Computed values

CuAl (P-6m2) (-0.75% [0001] uniaxial strain) was studied in EAM (force field), where its volume equals 13 Å³ per atom. As measured, unstrained CuAl (C2/m) has a volume of 14.03 Å³/atom (diffraction).